formula	space group	case	theory	remark	result	lab value
ZrTiO4	Cmmm	-	PBEsol	-	calculated lowest direct bandgap 2.273 eV	ZrTiO4 (alloy, Pbcn): band gap 3.65 eV (diffuse reflectance at room temperature)
Pd5NiGe3	Amm2	-	SevenNet-l3i5 (machine-learned potential)	-	average volume per atom 15.0 Å³/atom	-
Cs2Pb2Cl3Br3	P-4m2	(001) biaxial strain, ε = +2%	PBEsol	-	mh* (harmonic average over directions) 0.172 m_0; E(ε) − E(0) 4.971 meV per atom; mean in-plane normal stress in the tension-positive convention 1.055 GPa	-
1T-CrS2	-	-	r2SCAN	-	DOS within ~0.2 eV of EF 0.539 states/eV per atom; average Fermi velocity 3.663 10⁵ m/s; spin polarization near the Fermi level 69.71 %; largest atomic spin magnetic moment 2.529 μ_B	-
zinc blende BeS	F-43m	ε_[001] = -1.5%, uniaxial	r2SCAN	-	average volume per atom 14.4 Å³/atom	-
TiGe3O8	Cmmm	-	PBEsol	-	formation energy from the elements -2.10 eV per atom	-
Fe3Pt2	P4/mmm	spins ferromagnetic	PBEsol	-	C13 182.6 GPa; C33 287.1 GPa; C44 121.7 GPa; largest atomic spin magnetic moment 2.949 μ_B; Hill-averaged Poisson ratio 0.311; polycrystalline longitudinal elastic wave velocity vl 4.885 km s⁻¹	-
CsGeCl3	R3m	-	PBEsol	doubtful	⟨ε∞⟩ 5.578; mean long-wavelength refractive index 2.362	-
ScIn3Al2N6	Cm	-	PET-OMat-S (machine-learned potential)	-	average volume per atom 13.9 Å³/atom	-
CuAgAl	Pmmm	-	PET-OMat-S (machine-learned potential)	without LO-TO splitting	highest Γ-point phonon frequency 311 cm^-1	-
SnGe3Si8	P3m1	ε_[0001] = -1%, uniaxial	SevenNet-l3i5 (machine-learned potential)	-	average volume per atom 22.2 Å³/atom	-
GaNbC2	P63mc	(11-20) biaxial strain, ε = +3%	PBEsol	without LO-TO splitting	highest Γ-point phonon frequency 768 cm^-1	-